First-principles data

Calculations on Be in P63/mmc with revTPSS yield a resistivity times mean free path, ρλ (along c) of 23.40 10⁻¹⁶ Ω m².
Calculations on NiCu2Si in I4/mmm with BLYP yield a density of states within about 0.2 eV of the Fermi level of 0.370 states/eV per atom and a mean Fermi velocity of 6.507 10⁵ m/s.
With r2SCAN+rVV10, we obtain for TiAuIn2 in P4/mmm a calculated band gap of 0.00 eV.
Calculations on AuGaTe$_{2}$ in I$\bar{4}$2d, no. 122 (+3.6% [110] uniaxial strain) with DFT (PBEsol) yield an energy relative to the unstrained cell of 6.711 meV/atom and a uniaxial stress, positive in tension of 2.003 GPa.
With DFT (PBEsol), we obtain for Cd$_{2}$SnGeP$_{4}$ in I$\bar{4}$, no. 82 (ε$_{biax}$ = +1.2% in the (100) plane) an energy relative to the unstrained cell of 1.918 meV/atom and a mean in-plane stress, positive in tension of 1.075 GPa.
Experimentally, Al0.75Ga0.25N (alloy, wurtzite, P63mc) has a band gap of 5.25 eV (film, 300 K, deep-UV photoluminescence). With evGW0@r2SCAN, we obtain for GaAl$_{3}$N$_{4}$ in P$\bar{4}$3m, no. 215 (ε$_{biax}$ = +0.75% in the (001) plane) a calculated smallest direct gap of 4.988 eV.
Calculations on ScZnGaIn in Pmmm, no. 47 with MACE-MPA-0 (machine-learned potential) yield a formation energy of -0.38 eV per atom.
With optB86b-vdW, we obtain for MgZrPdAg in F-43m a formation energy of -0.41 eV per atom.